Simulation summary

Compound; Symmetry; System; Method; Remark; Cell volume per atom [Å³/atom]; observed
TiReS4; P-6m2; -; rev-vdW-DF2; -; 18; -
Hg6PBi; P-6m2, #187; -; LDA; doubtful: it relaxed to a cell whose proportions differ from the given one's by over 8%; 21; -
YSc2InN4; I4/mmm, #139; [110] axis strained uniaxially by -3%; PBE; -; 13; -
Se (selenium); C2/m, #12; at 4.5 GPa; r2SCAN; -; 21; Se (P21/c) at ambient pressure: volume = 29.25 Å³/atom (150 K, diffraction)
Rb2CsScF6; I4/m; -; PBEsol; -; 20; -
MgInAlO4; Imma; -; r2SCAN; -; 11; -
BaPbTi2O6; Pmm2; +2% uniaxial strain along [001]; PBEsol; -; 13; -
L12 Ni3Mn; -; ε_biax = +0.5% in the (111) plane; PBEsol; -; 11; unstrained Ni3Mn (Pm-3m): volume = 11.60 Å³/atom (diffraction)